r2SCAN+rVV10 gives Cu2S3Si [Cmc2_1, orthorhombic] a cell volume per atom of 17.2 Å³ per atom. r2SCAN predicts that the (10-11) facet of hcp Co [P6_3/mmc, hexagonal] has a work function φ of 4.76 eV. When Co (P63/mmc) is measured, the work function is 5 eV (UPS). r2SCAN gives Au3YZn2 [Cmmm, orthorhombic] a modulus of rigidity of 37 GPa and a tensile modulus of 100 GPa. HSEsol gives Al7Cu16Ga8LaTe32 [P1, triclinic] (spin-restricted) a mass density of 5.75 g/cm^3. an estimate of Ce³⁺'s light (r2SCAN+U ΔSCF and a learned potential's force constants) gives Ca3Li4N6Si2 [C2/m, monoclinic] a predicted Stokes shift ΔS of the Ce³⁺ activator of 0.21 eV and an estimated bandwidth of each component of the Ce³⁺ emission doublet at 300 K of 191 meV. r2SCAN predicts that GeLaTi [P4/nmm, tetragonal] has a cell volume per atom of 23.8 Å³ per atom. derived from HSE06, and from the study of self-trapping (r2SCAN+rVV10, with the carrier's self-interaction removed), with any spin-orbit correction predicts that BiF7Sb [P1, triclinic] has a theoretical band gap (including any spin-orbit correction) minus the self-trapped electron level depth of 1.39 eV. r2SCAN+rVV10 gives AsBiHg [P3m1, trigonal] a ΔHf of 0.05 eV atom⁻¹. r2SCAN predicts that AlFGe3HKMg6O14 [P1, triclinic] has a ΔHf of -2.56 eV atom⁻¹. r2SCAN predicts that Be2O4Si [I-42d, tetragonal] has a net magnetization of 0.00 Bohr magnetons per atom. r2SCAN+U predicts that CrO3Si [Pnma, orthorhombic] has a mass density of 3.88 g/cm^3 and an E_hull (compound itself excluded from the hull) of 110 meV atom⁻¹. r2SCAN+rVV10 gives the (10-2) surface of CaBeI4 [P21/c] a surface energy σ of 0.20 J m⁻².